DFT results

Calculations on tungsten pentoxide in Cmmm, #65 (-0.5% biaxial strain in the (001) plane) with optB88-vdW yield a volume of 12.8 Å³/atom.
With GFN1-xTB (tight binding), we obtain for ordered WS₀.₇₅Se₁.₂₅ in P3m1, #156 (-2% biaxial strain in the (0001) plane) (remark: doubtful: it relaxed to a cell whose proportions differ from the given one's by over 8%) a volume of 17.5 Å³/atom.
With BLYP, we obtain for PbSi₄C₅ in I-4m2, #119 a calculated Eg (direct) of 1.123 eV.
With MACE-MPA-0 (machine-learned potential), we obtain for Sn₃CdO₄ in Pmm2, #25 (remark: doubtful: it includes the strain energy of another functional's geometry) a formation energy per atom of -1.26 eV per atom.
Calculations on hafnium ditelluride in P-3m1, #164 with LDA (VWN) yield a near-Fermi-level density of states (DOS, window half-width ≈ 0.2 eV) of 0.310 states/eV per atom and a ⟨vF⟩ of 5.219 10⁵ m/s.
Calculations on Ni₂PdCo₂Fe₅ in P4/mmm, #123 with PET-OMat-S (machine-learned potential) yield a volume of 12.0 Å³/atom.
Calculations on ZnAgLaAs₂ in P3m1, #156 (+5.4% shear strain between [1-100] and [0001]) with DFT (PBEsol) (remark: without LO-TO splitting) yield an ω_max(Γ) of 201 cm-1.
Calculations on VSi in Cmmm, #65 with DFT (PBE) yield a near-Fermi-level density of states (DOS, window half-width ≈ 0.2 eV) of 0.730 states/eV per atom.
With PET-OMat-S (machine-learned potential), we obtain for ordered In₀.₅Al₀.₅Sb in P3m1, #156 a VRH shear modulus G of 21.93 GPa, a modulus of elasticity (Hill average) of 56.15 GPa, an elastic modulus C11 of 73.24 GPa, an elastic modulus C12 of 30.43 GPa, an elastic modulus C13 of 22.00 GPa and an elastic modulus C33 of 87.62 GPa.
Calculations on Li2SbVO6 in R-3 with PET-MAD-S 1.6 (machine-learned potential) (remark: without LO-TO splitting) yield an ω_max(Γ) of 833 cm-1.
With DFT (PBEsol), we obtain for LaCrTeO6 in P-31c a calculated Eg of 1.03 eV.
Calculations on ZnTe in F-43m (+2.4% biaxial strain in the (001) plane) with DFT (PBEsol) (remark: without LO-TO splitting) yield an ω_max(Γ) of 175 cm-1. Measurements on unstrained ZnTe (zinc blende, F-43m) find a highest zone-centre phonon of 177 cm⁻¹ (single crystal, 300 K, off-resonance Raman).